Compound & Space group & Case & Theory & Remark & Result & measured \\
\hline
tetragonal BaHgAsH & P4/nmm, No. 129 & ε_biax = -1% in the (001) plane & LDA & - & theoretical VBM–CBM gap 0.00 eV & - \\
cubic BaPb3F8 & Pm-3m, No. 221 & - & PBEsol & - & formation energy per atom -2.73 eV per atom & - \\
K2AcScSe4 & P2/m & - & HSE06 & - & theoretical VBM–CBM gap 2.65 eV & - \\
tetragonal Nb3TiMo4 & P4/mmm, No. 123 & - & r2SCAN+rVV10 & - & mean atomic volume 16.3 Å3/atom & - \\
LaHS2 & P21/m & -2% uniaxial strain along [100] & r²SCAN & - & mean atomic volume 22.3 Å3/atom & - \\
orthorhombic CsKPdCl4 & Pmmm, No. 47 & - & r²SCAN & without LO-TO splitting & highest phonon wavenumber at q = 0 (without LO–TO splitting) 320 cm-1 & - \\
triclinic Bi2In2S5O & P1, No. 1 & ε_biax = -2.25% in the (010) plane & r²SCAN & without LO-TO splitting & highest phonon wavenumber at q = 0 (without LO–TO splitting) 477 cm-1 & - \\
tetragonal ordered CdS0.75Te0.25 & P-4m2, No. 115 & - & HSE06 & - & theoretical VBM–CBM gap 1.40 eV & - \\
Ga3TeSe2 & Cm & +0.5% biaxial strain in the (001) plane & rVV10 & - & mean atomic volume 28.0 Å3/atom & - \\
tetragonal BaRh2Sn2 & I4/mmm, No. 139 & - & r²SCAN & - & formation energy per atom -0.66 eV per atom & - \\
hexagonal ordered Nb2BSn0.5Ge0.5 & P-6m2, No. 187 & - & SCAN & - & density of states N(E) averaged over approximately EF ± 0.2 eV 0.488 states/eV per atom & - \\
tetragonal MoPt2Cu & P4/mmm, No. 123 & - & SevenNet-l3i5 (machine-learned potential) & without LO-TO splitting & highest phonon wavenumber at q = 0 (without LO–TO splitting) 257 cm-1 & - \\
Mn2CoIn & F-43m & -1.5% biaxial strain in the (111) plane & PBEsol+SOC & not the ground state & net magnetization 1.96 Bohr magnetons per atom & unstrained Mn2CoIn (F-43m): saturation moment per atom = 0.475 μB (polycrystal, 5 K, SQUID) \\
C54 TiSi2 & Fddd & - & PBEsol+DMFT & - & largest persistent d-electron local moment in the paramagnet 0.054 μ_B; largest instantaneous d-electron local moment 1.638 μ_B; mass enhancement m*/m 1.095 & - \\
monoclinic Ca2Sb2O7 & C2/m, No. 12 & - & r²SCAN & without LO-TO splitting & highest phonon wavenumber at q = 0 (without LO–TO splitting) 851 cm-1 & - \\
cubic CaAgSb & F-43m, No. 216 & - & B1WC & - & theoretical VBM–CBM gap 0.72 eV & - \\
Br2ICl & C2/m & -3% biaxial strain in the (001) plane & HSE06+D3 & - & theoretical VBM–CBM gap 2.22 eV & - \\
monoclinic BaSiS3 & C2/m, No. 12 & - & r²SCAN & - & first-shell ⟨d⟩ at the S site 2.124 Å & - \\
rhombohedral ZnSiO3 & R3c, No. 161 & - & r2SCAN+D3(BJ)-ATM & - & directionally averaged hole effective mass (harmonic mean) 1.982 mₑ; highest zone-center phonon frequency of the computed cell 849.3 cm-1 & - \\
trigonal CsSiO6I & P312, No. 149 & - & SevenNet-0 (machine-learned potential) & - & C44 9.89 GPa; Hill-averaged Poisson ratio 0.290; longitudinal sound velocity vl (polycrystalline) 4.523 km/s; transverse acoustic velocity vT in polycrystalline form 2.458 km/s; θD from elastic constants 321.1 K & - \\
orthorhombic Y2Cu2In & Immm, No. 71 & - & PBEsol & - & formation energy per atom -0.37 eV per atom & - \\
MoSi2-type Zr2Pd & - & +1.5% shear, axes [110] and [001] & r²SCAN & - & density of states N(E) averaged over approximately EF ± 0.2 eV 0.644 states/eV per atom; average vF 4.476 10⁵ m/s; strain-induced change in total energy 0.839 meV atom⁻¹; shear component of the stress tensor 0.907 GPa & - \\
monoclinic ordered Rb0.5K0.5TlBr0.5Cl1.5 & Pm, No. 6 & - & r²SCAN & doubtful & directionally averaged hole effective mass (harmonic mean) 1.871 mₑ & - \\
orthorhombic WGeSi & F222, No. 22 & - & PBEsol & - & lowest optical phonon frequency at Γ (imaginary shown as negative) 113.3 cm-1 & - \\